Calculated properties

When Mg4AgAu3Sb4 (P-43m) is calculated with PBEsol, the volume is 22 Å³ per atom.
We ran GFN1-xTB (tight binding) on zinc-blende AlAs and found that its volume is 22 Å³ per atom. Measurements on it find a volume of 22.67 Å³/atom (diffraction).
We ran PBE on cubic Ti3NbN4 (Pm-3m) and found that its volume is 10 Å³ per atom.
When AlB2-type TiB2 (P6/mmm) (-2.4% uniaxial strain along [1-100]) is calculated with PET-MAD-S 1.6 (machine-learned potential), the volume is 8 Å³ per atom. As measured, unstrained TiB2 (P6/mmm) has a volume of 8.59 Å³/atom (diffraction).